Compound; Symmetry; Method; Remark; Formation energy [eV per atom]; lab value
MnFe5Ni2; P42/mmc, tetragonal; PET-OMat-S (machine-learned potential); -; 0.1; -
KIrS2; P-3m1, trigonal; DFT-LDA; -; -0.9; -
IrGe; P63mc, hexagonal; RPA@r2SCAN; -; 0.3; IrGe (Pnma): formation enthalpy = -66.21 kJ/mol, or -0.3431 eV/atom (direct synthesis calorimetry)
SrPbCuO2F2; Cmcm, orthorhombic; DFT (PBEsol); -; -2.1; -
TaCu2; Immm; hybrid DFT (HSE06); -; 0.2; -
Y2Pt10Zn3Ga; Amm2, orthorhombic; DFT (PBEsol); -; -0.8; -
ZrTi3N4; Pm-3m; PET-MAD-S 1.6 (machine-learned potential); -; -1.9; -
CsBiCl6; R-3m; PET-OMat-S (machine-learned potential); -; -1.1; -
TiCuPtAl; F-43m; DFT (r2SCAN); -; -0.8; -
ScTiMn2Cu8Ga4; I4/mmm; DFT (PBEsol); -; -0.2; -
Ta2WMoCo8; P3m1, trigonal; hybrid DFT (HSE06); doubtful; 0.0; -
KAs4N3O6; P6/mmm; MACE-MPA-0 (machine-learned potential); doubtful: it includes the strain energy of another functional's geometry; -1.0; -